DFT results

GW (G₀W₀@PBE) gives GaAl2BN4 (Pm) (external pressure of 12 GPa) a computed band gap of 5.1 eV.

PBE+U gives Rb2B2VO6 (R-3m) a formation energy of -2.5 eV/atom.

DFT (LDA) gives cubic elpasolite Rb2KVF6 a net magnetic moment of 0.2 μB/atom.

As measured, unstrained WO3 (P21/c) has a volume of 13.22 Å³/atom (diffraction). MACE-MPA-0 (machine-learned potential) predicts that tungsten trioxide (Cmcm) (-3% uniaxial deformation along [100]) has a volume of 14 Å³/atom.